First-principles data

compound, symmetry, system, theory, remark, result, lab value
Ag2CuSn, P21/m, "(100) surface, 9.8 Å film", DFT-PBE, doubtful: it includes the strain energy of another functional's geometry, surface energy γ 0.73 J m⁻², -
ZnCd2S2Se, No. 119, "(100) slab, 4.1 Å slab", HSE06@PBE, -, calculated energy band gap 2.87 eV, -
lanthanum chloride, No. 147, -, DFT (r2SCAN), -, calculated largest gap near EF 4.366 eV; calculated HOMO-LUMO gap 4.366 eV, LaCl3 (P63/m): band gap = 7.0 eV
Hg2La, No. 191, -, DFT (LDA), -, mean atomic volume 24.7 Å^3/atom, volume = 25.83 Å³/atom (diffraction)
AlGa2Sb3, No. 44, -, DFT-PBE, -, a-axis lattice constant 4.412 Å; b-axis lattice constant 13.20 Å; cell length c 6.199 Å; ρ_calc 4.892 g/cm³; mean nearest-neighbour distance 2.690 Å; minimum interatomic distance 2.688 Å, -
Mo2WNb, No. 35, "neutral molybdenum-site vacancy (V_Mo) (14-fold site), 36-atom cell, μi = μi(pure element)", MACE-MPA-0 (machine-learned potential), -, E_f 3.49 eV, -
CsTeO4, I41/amd, -, DFT-PBE, -, calculated energy band gap 0.00 eV, -
Ti3Hf, No. 194, "(0001) slab, 7.0 Å slab", DFT (r2SCAN), -, workfunction 4.42 eV, -